First-principles data

## SrCrTeF (P4/nmm)
r2SCAN meta-GGA results
crystal density: 5.43 g/cm3
signed distance to the hull of all other phases (positive above): 85 meV per atom
E_coh: 4.22 eV/atom

## Cd2Mn3O8 (R-3m)
r2SCAN meta-GGA results
remark: the magnetic order is undecided
largest local moment: 2.55 μB
magnetisation μ0M: 0.00 T
ferromagnetic stabilization energy relative to the lowest competing magnetic order: 0.0 meV per magnetic atom

## pyrite-type tin dioxide (Pa-3)
DD-r2SCANH with spin-orbit coupling results
DD-r2SCANH minimum direct gap minus fundamental gap: 0.10 eV

## NaYSn2Se4 (C2/m)
HSEsol results
calculated smallest direct gap: 1.44 eV
crystal density: 5.14 g/cm3

## Ca2AlOsO6 (P2_1/c)
r2SCAN meta-GGA results
formation enthalpy: -2.63 eV/atom

## CaB2O4 (calcium metaborate) (C2)
r2SCAN meta-GGA results
atomic volume: 10.9 Å³ per atom
experimental value: CaB2O4 (Pccn): volume 10.35 Å³/atom (diffraction)

## perovskite NaCoF3
r2SCAN+U results
formation enthalpy: -2.63 eV/atom

## Pr3Ru3I (R-3m)
r2SCAN meta-GGA results
crystal density: 7.14 g/cm3
signed distance to the hull of all other phases (positive above): 26 meV per atom
DOS at EF: 0.56 per eV per atom